DFT (PBEsol) predicts that HT-LiCoO2 (-2% biaxial strain in the (10-10) plane) (remark: doubtful) has a lattice thermal conductivity along the c axis at 300 K of 9.159 W/(m K). Experiment gives unstrained LiCoO2 (R-3m) a thermal conductivity of 4 W/(m K) (polycrystal, 280 K, steady-state).
DFT (PBEsol) predicts that Ca2ZnN2 (I4/mmm) has a volume of 15.7 Å³ per atom. As measured, it has a volume of 16.26 Å³/atom (diffraction).
DFT (PBEsol) gives ordered K0.5Li0.5Br (P4/mmm) an electron effective mass of 0.38 electron masses.
Tersoff (force field) gives ZnO (F-43m) (-3% biaxial strain in the (111) plane, other dimensions held) an energy relative to the unstrained cell of 23.14 meV/atom and a mean in-plane stress, positive in tension of -11.14 GPa.
PBE0@PBE predicts that YGaN2 (P-4m2) (-3% biaxial strain in the (001) plane) has a calculated band gap of 2.42 eV.
DFT (PBEsol) gives rock-salt CaS (Fm-3m) (-1.2% uniaxial strain along [001]) a hole mass (harmonic mean over directions) of 0.470 m_e, a shear modulus (Hill average) of 42.89 GPa, a Young's modulus (Hill average) of 105.2 GPa, an energy relative to the unstrained cell of 1.414 meV/atom and a uniaxial stress, positive in tension of -1.714 GPa.
GFN1-xTB (tight binding) predicts that Pd (Fm-3m) (at 8 GPa) has a volume of 15.1 Å³ per atom. When Pd (Fm-3m) at ambient pressure is measured, the volume is 14.75 Å³/atom (diffraction).
DFT (PBEsol) predicts that AgAl (P-3m1) has a volume of 16.3 Å³ per atom. Experiment gives AgAl (R-3m) a volume of 17.18 Å³/atom (diffraction).
DFT-LDA predicts that Sr2H2BrCl (P4mm) has a volume of 19.0 Å³ per atom.
PET-MAD-S 1.6 (machine-learned potential) gives Mg2GeO4 (Fd-3m) (+0.75% biaxial strain in the (001) plane) a mean lattice thermal conductivity at 300 K of 29.59 W/(m K), a lattice thermal conductivity across the c axis at 300 K of 29.59 W/(m K), a lattice thermal conductivity along the c axis at 300 K of 29.59 W/(m K) and a mean lattice thermal conductivity at 300 K with a single isotope of each element of 30.80 W/(m K).
DFT (PBEsol) predicts that BPSe4 (I-4) has a lowest optical phonon at the zone centre (negative if imaginary) of 70.52 cm⁻¹, a mean electronic relative permittivity of 8.502, a mean lattice thermal conductivity at 300 K of 5.706 W/(m K), a lattice thermal conductivity across the c axis at 300 K of 5.259 W/(m K), a lattice thermal conductivity along the c axis at 300 K of 6.601 W/(m K) and a mean lattice thermal conductivity at 300 K with a single isotope of each element of 5.907 W/(m K).
vdW-DF-C09 gives rock-salt BaSe (Fm-3m) (-1.5% uniaxial strain along [110], other dimensions held) a hole mass (harmonic mean over directions) of 0.508 m_e, an energy relative to the unstrained cell of 1.868 meV/atom and a uniaxial stress, positive in tension of -1.147 GPa.